W5MoN6 [P-62m] by PBEsol => atomic volume 10.0 A^3/atom
zinc-blende GaN [F-43m] by r2SCAN => atomic volume 11.4 A^3/atom; vs measured: GaN (P63mc): volume = 11.52 Å³/atom (diffraction)
yttrium scandium gallium nitride (YSc2GaN4) [Pm] by GW (G₀W₀@PBEsol) => computed minimum vertical band gap 2.513 eV
Cu2ZnCdV2O8 [C2/m], (001) in-plane biaxial strain of +3% by r2SCAN => length of lattice vector a 9.054 Å, lattice parameter b 5.978 Å, c-axis length 6.244 Å, ρ 5.255 g/cm3, average nearest-neighbor distance ⟨d_NN⟩ 1.827 Å, shortest Zn–neighbor distance in the first coordination shell 2.136 Å
scandium hafnium telluride (Sc2HfTe4) [Cmmm], (001) in-plane biaxial strain of +1% by SevenNet-0 (machine-learned potential) => lowest zone-center optical phonon frequency (negative if imaginary) -38.46 cm⁻¹
Mo6RhAl intermetallic [Pm-3] by PET-MAD-S 1.6 (machine-learned potential) => atomic volume 15.1 A^3/atom
Mo8Pd intermetallic [I4/mmm] by MACE-MPA-0 (machine-learned potential) (remark: without LO-TO splitting) => ω_max(Γ) 228 cm⁻¹
V4Mo3W [Fmmm] by optB86b-vdW => computed electronic band gap 0.00 eV
potassium tantalum bismuth oxide (K3Ta2BiO9) [P-3m1], +2.25% biaxial strain parallel to (0001), zero out-of-plane strain by MACE-MPA-0 (machine-learned potential) (remark: without LO-TO splitting) => ω_max(Γ) 749 cm⁻¹
RuTiAl intermetallic [I4mm], +6.75% shear deformation between [110] and [001] by PBEsol+DMFT => computed electronic band gap 0.00 eV
Ta3Cr2 intermetallic [I4/mmm] by HLE17 => mean density of states in a window of roughly ±0.2 eV centred on E_F 1.098 states/eV per atom
manganese cobalt phosphide (MnCoP4) [P2/m] by HSE06 => net spin moment 0.18 Bohr magnetons per atom
MgCd3Zn3S7 [R3m] by PBEsol+D3(BJ) => hole eff. mass (directional harmonic avg.) 0.437 mₑ
Sc4SnN2Se [P-6m2] by PBEsol => C33 247.8 GPa, C44 87.10 GPa, Hill-averaged Poisson ratio 0.215, aggregate compressional wave velocity V_P 6.743 km s⁻¹, S-wave velocity of the polycrystalline material 4.062 km s⁻¹, Debye temperature (elastic) 533.4 K
vanadium carbide (V4C3) [R-3m] by WC (remark: doubtful: it includes the strain energy of another functional's geometry) => total energy with respect to the Cmmm structure 8.28 meV atom⁻¹
MgInCu [P4/nmm] by HISS+SOC (remark: doubtful) => mean density of states in a window of roughly ±0.2 eV centred on E_F 0.276 states/eV per atom
dimanganese phosphide [P4/nmm] by PET-OMat-S (machine-learned potential) (remark: not the ground state) => bulk modulus K 76 GPa
zircon-type ZrSiO4 by r2SCAN => atomic volume 11.0 A^3/atom; vs measured: volume = 10.86 Å³/atom (diffraction)
silver thallium gallium oxide (Ag2TlGaO4) [P-3m1] by WC => computed electronic band gap 0.00 eV
Ti3Ru4Cu intermetallic [Pmmm], using the Ti3Ru4Al cell parameters by vdW-DF3-opt1 => mean density of states in a window of roughly ±0.2 eV centred on E_F 0.716 states/eV per atom
Li2CdSiTe4 [I-42m] by PBEsol (remark: doubtful) => orientationally averaged electronic relative permittivity ε_r,∞ 7.488, n_avg (long-wavelength limit, mean over directions) 2.736
Ga4NAs3 [Pmm2], using the Ga4NP3 cell parameters by PBEsol => lowest zone-center optical phonon frequency (negative if imaginary) 51.68 cm⁻¹
barium zinc cadmium oxide (BaZnCdO3) [Imm2] by WC => atomic volume 14.7 A^3/atom
RhCu2Al4 [I4/mmm] by MACE-MPA-0 (machine-learned potential) => shear modulus (VRH average) 53.22 GPa, Young's modulus E in the Hill approximation 140.8 GPa, C11 188.4 GPa, C12 92.72 GPa, C13 118.3 GPa, C33 158.6 GPa
cadmium beryllium sulfide (CdBe2S3) [I-4m2] by PBEsol => atomic volume 17.2 A^3/atom
ScCuSnS3 [P21/m] by Hartree-Fock => computed electronic band gap 6.76 eV
cesium thallium potassium iodide (CsTlK2I4) [P2/m] by r2SCAN+rVV10 => computed minimum vertical band gap 3.898 eV
scandium lutetium indium sulfide (Sc6Lu2InS3) [C2/m] by HSE06 => formation energy from the elements -1.07 eV atom⁻¹
HfSnGe2O8 [I-4] by PET-MAD-S 1.6 (machine-learned potential) => atomic volume 10.3 A^3/atom
Ti3InC2 [P63/mmc] by r2SCAN => phonon-induced electrical resistivity parallel to the basal plane at 300 K 11.08 uOhm cm, ρ_ph(300 K) along c 43.22 uOhm cm, electron-phonon coupling parameter 0.168, 300 K electron mean free path 14.04 nm
HgZn3Se2Te2 [P3m1] by LDA => atomic volume 26.1 A^3/atom
Mo3Pd intermetallic [Pm-3n], using the Nb3Pd cell parameters by HSE06 => mean density of states in a window of roughly ±0.2 eV centred on E_F 0.849 states/eV per atom